Compound	Symmetry	System	Method	Result	experimental value
InGaO3	R32	+2.4% biaxial strain in the (0001) plane	RPBE	cell volume per atom 12.5 A^3/atom	unstrained InGaO3 (P63/mmc): volume 11.42 Å³/atom (diffraction)
TiWAl4	Amm2	-	MACE-MPA-0 (machine-learned potential)	formation enthalpy -0.22 eV/atom	-
CaAgCoAs2	I-4m2	(001) in-plane biaxial strain of -1%	optB88-vdW	electronic DOS in a window of about ±0.4 eV centered on the Fermi energy 0.735 states/eV per atom; maximum site-projected spin moment 1.210 μ_B	-
Rb2Mg2SbBi	P4mm	+2% strain along the [001] axis, no transverse cell relaxation	GW (G0W0@PBE)	computed direct band gap 0.889 eV	-
AuBiSSe	R3m	pressurized to 3 GPa	DFT (PBEsol)	lattice parameter a 4.094 Å; lattice parameter c 22.98 Å; mass density 7.723 g/cm3; average nearest-neighbor distance ⟨dNN⟩ 2.399 Å; average of the 6 shortest interatomic distances from the Bi site 2.818 Å	-
Sc2YLuO6	P3m1	-	DFT (PBEsol)	cell volume per atom 11.8 A^3/atom	-
MoSiC2	P3m1	(10-10) in-plane biaxial strain of +1.6%	PET-OMat-S (machine-learned potential)	cell volume per atom 11.7 A^3/atom	-
SnGeO4	Pmn21	(010) in-plane biaxial strain of +2%	DFT (PBE)	lattice parameter a 3.156 Å; cell parameter along the b axis 9.123 Å; lattice parameter c 4.727 Å; mass density 6.231 g/cm3; average nearest-neighbor distance ⟨dNN⟩ 1.970 Å; shortest Ge–neighbor distance in the first coordination shell 1.907 Å	-
Sc2InN3	C2/m	+5.4% shear strain between [010] and [001]	GLLB-SC	computed band-gap energy 3.07 eV	-
ZrCuPb	P63/mmc	(0001) in-plane biaxial strain of +1.2%	DFT (PBE)	cell volume per atom 20.0 A^3/atom	-
Ta2WSi6	C222	-	DFT (PBEsol)	mass density 9.423 g/cm3; average nearest-neighbor distance ⟨dNN⟩ 2.547 Å; lattice parameter a 4.699 Å; cell parameter along the b axis 8.214 Å; lattice parameter c 6.521 Å; average of the 10 shortest interatomic distances from the W site 2.662 Å	-
TiSnS4	P3m1	-	PBE+D3(BJ)	CBM effective mass 0.77 m₀	-